| crystal | space group | system | functional | result | measured |
|---|---|---|---|---|---|
| (043) Fe3Al2Si4 surface | Cmcm | NSP calculation | DFT-r2SCAN | E_surf 2.11 J m⁻² | - |
| TlYSe2 | R-3m | - | DFT-HSE06 | computed Eg 1.75 eV | - |
| Ti2CuSb3 | P-4m2 | - | DFT-r2SCAN | shear modulus of elasticity 54 GPa; Young's modulus (Y) 138 GPa | - |
| Na2Zn2O3 | P43212 | - | DFT-HSE06 | computed direct gap Eg^dir 2.94 eV | - |
| CsCu5S3 | Pmma | - | DFT-HSE06 | computed Eg 1.24 eV | band gap = 1.41 eV (UV-vis diffuse reflectance) |
| Tl2HgSnTe4 | I-42m | - | r²SCAN+rVV10 | computed Eg 0.22 eV | - |
| Ba2Ta2O7 | Cmcm | - | DFT-r2SCAN | Debye-averaged speed of sound 3.18 km/s; maximum sound velocity over all directions 6.56 km/s; minimum sound velocity over all directions 2.16 km/s; characteristic acoustic impedance of the polycrystalline material 38.9 MRayl; Cahill's glass limit of the phonon thermal conductivity at room temperature 0.91 W m⁻¹ K⁻¹ | - |
| NaYBeF6 | P21/m | - | DFT-r2SCAN | computed Eg 7.82 eV | - |
| barium diazenide | C2/c | - | DFT-r2SCAN | shear modulus of elasticity 29 GPa; Young's modulus (Y) 75 GPa | - |
| (10-1) Ni2Nb8O15 surface | C2/c | - | DFT-r2SCAN | E_surf 1.15 J m⁻² | - |
| Ag3Hf2F14 | P-1 | - | DFT-r2SCAN | bulk modulus B0 38 GPa | - |
| MnNi3Ga | C2/c | (110) surface | DFT-r2SCAN | E_surf 2.00 J m⁻² | - |